Simulation summary

SrHfO3 (space group Pm-3m), on the lattice of SrTiO3 by r²SCAN => shear modulus (Hill average) 149.9 GPa, Young's modulus (Hill average) 388.9 GPa, elastic constant C11 666.8 GPa, elastic constant C12 145.7 GPa, elastic constant C44 101.8 GPa [observed: unstrained SrHfO3 (Pnma): Young's modulus = 219.8 GPa (polycrystal); unstrained SrHfO3 (orthorhombic perovskite, Pnma): shear modulus = 87.9 GPa (ceramic, 298 K, 91% dense, ultrasonic pulse-echo)]
CuInC2O6 (space group R-3) by GGA-PBEsol => shear modulus (Hill average) 16.47 GPa, Young's modulus (Hill average) 46.76 GPa, elastic constant C11 175.0 GPa, elastic constant C12 98.15 GPa, elastic constant C13 66.94 GPa